| Compound | Space group | System | Method | Remark | Result | lab value |
|---|---|---|---|---|---|---|
| 1T-HfS2 | P-3m1, #164 | sheet, 2 monolayers | DFT (LDA) | - | conduction-band effective mass 0.42 m_e | - |
| Cs4HfZrI7Br5 | P1, #1 | - | DFT (r2SCAN) | doubtful | conduction-band effective mass 1.38 m_e | - |
| SrAlSi | P-6m2, #187 | - | LAK | - | electronic density of states near the Fermi level (within about 0.4 eV) 0.349 states/eV per atom | - |
| defect chalcopyrite CdGa2Se4 | - | - | PET-OMAD-S (machine-learned potential) | - | elastic tensor component C44 28.68 GPa | - |
| GeSi2N4 | Pm | In substituting for Ge (site 1 of 2), 1 in 4 | DFT (PBE) | - | a 7.913 Å; unit-cell parameter b 3.012 Å; lattice constant c 7.868 Å; average nearest-neighbor distance at the 4-coordinate dopant site 2.036 Å; change in average atomic volume 3.541 % | - |
| CdSnO3(001) surface | C2/m, #12 | 7.0 Å thick film | DFT (PBEsol) | - | computed band gap E_g 1.39 eV | bulk CdSnO3 (Pnma): optical gap = 3.0 eV (at an unstated temperature) |
| TaNb2MoAl12 | Pmmm, #47 | - | DFT (LDA) | doubtful: it includes the strain energy of another functional's geometry | formation enthalpy -0.37 eV per atom | - |
| SnCdSeTe | R3m | - | DFT (r2SCAN) | - | a 4.296 Å; lattice constant c 20.78 Å | - |
| W5Mo2C7 | Cm | neutral W vacancy (site 4 of 5), 42-atom cell, from the pure elements | r2SCAN+D3(BJ) | doubtful: it includes the strain energy of another functional's geometry | ΔE_f 6.17 eV | - |
| Hf3Sb(0001) surface | P63/mmc, #194 | 5.1 Å thick film | PBE+rVV10L | - | work function φ 4.09 eV | - |
| BeSiAs2 | R3m, #160 | - | SevenNet-l3i5 (machine-learned potential) | - | cell volume per atom 19.5 Å³/atom | - |
| alpha-Bi2Pd | C2/m | (010) surface, 6.5 Å film | DFT (r2SCAN) | - | work function φ 4.22 eV | - |